K₃Os(SO₂)(CN)₄·H₂O(001) slab (space group P1̄), terminated by H (out of NH) over H, O, 2 K, 2 N, O, 2 C, N (out of NH) and S
functional: r²SCAN+rVV10
perpendicular relaxation of the outermost hydrogen atoms away from the slab's central plane: -2.11 angstrom

beta-Si₃N₄, v_{Si}-Oᵢ associate
functional: r2SCAN
remark: v_Si–O_i(+2) can rearrange into a lower defect; v_Si–O_i(0) can rearrange into a lower defect; v_Si–O_i can rearrange into a lower defect
(2+/0) CTL above the VBM: 0.12 eV

KCuZrSe3 (space group Cmcm), Mg on Cu's site
functional: r²SCAN with HSE06 band edges
(+/0) CTL above the VBM: 1.01 eV
donor ionization energy (+/0): 0.00 eV

beta-Ca2SiO4 (space group P21/c), neutral O vacancy, site 4e at 0.28 0.51 0.06, O-rich
functional: r2SCAN
formation energy: 5.99 eV

Ba6BiSe4 (space group Cmcm), (100) surface, ending in 0.5 Bi (out of Ba6BiSe4) over Ba6Bi0.5Se4 (out of Ba6BiSe4) and Ba6BiSe4
functional: r²SCAN+rVV10
isotropic surface stress f (tensile positive): 0.2 N/m

Sr₂BaF₆ (space group I4/mmm), point defect Sm_{Sr}
functional: r²SCAN with HSE06 band edges
zero-phonon energy for hole capture at a centre of charge 0: 7.81 eV
relaxation energy for hole capture in charge state 0: 1.48 eV
average vibrational quantum for hole capture by a center of charge 0: 36 meV
lower bound on the Huang–Rhys factor S for hole capture in charge state 0: 41.4
ΔEb (classical, nonradiative hole capture, q = 0): 6.76 eV
photoluminescence peak energy for radiative recombination of a valence-band hole with the defect in charge state 0: 6.33 eV

tetragonal spinel Cr₂CuO₄
functional: r2SCAN
volume: 10.0 Å3/atom
observed: volume = 10.13 Å³/atom (295 K, diffraction)

C6H5O7PSSn2 (space group P-1)
functional: HSE06
calculated monolayer band gap: 4.60 eV

Al₂GaP₃ (space group Cc), point defect C_{P}, 4a site (0.38, 0.25, 0.63), most favorable growth conditions for the defect
functional: r²SCAN with HSE06 band edges
formation energy (EF = Eg/2): 1.17 eV

In5.25Ga1.75Te10 (space group R32), random alloy
functional: r²SCAN+rVV10
ΔEf: -0.41 eV/atom

GeS₂O₆ (space group P2₁/c), point defect v_{O}, at (0.28, 0.17, 0.97) on a 4e lattice site
functional: HSE06
(2+/+) CTL above the VBM: 1.12 eV
(2+/+) CTL below the CBM: 3.95 eV
(+/0) CTL above the VBM: 2.28 eV
donor ionization energy (+/0): 2.79 eV
acceptor ionization energy (0/-): 4.04 eV
(0/-) CTL below the CBM: 1.03 eV

ThBaBr₆ (space group Pmma), point defect K_{Ba}, optimal growth conditions for forming the defect
functional: r²SCAN+rVV10 with HSE06 band edges
remark: further charges may be stable
formation energy E_f of the defect with charge 0 for a Fermi level at the top of the valence band: 1.20 eV
formation energy E_f of the defect with charge -1 for a Fermi level at the top of the valence band: 2.13 eV

VRhO₄(112) slab (space group Cmcm), terminated by half a layer of O over half a layer of O and O
functional: r2SCAN
work function Φ: 6.72 eV

BiTe₂Br₄(1̄11) slab (space group P1̄), terminated by Br over Br and Br, from the bulk band edges
functional: r²SCAN+rVV10
ionization energy: 6.75 eV

AgNTe2 (space group Cmmm), (110) surface, ending in half a plane of Te over Ag, pattern: 1 of 2 that end so
functional: r²SCAN+rVV10
surface energy per unit area: 0.27 J/m2

Fe₂Zr₂Hf₃(100) slab (space group C2/m), terminated by Hf over Zr
functional: r2SCAN
work function Φ: 3.82 eV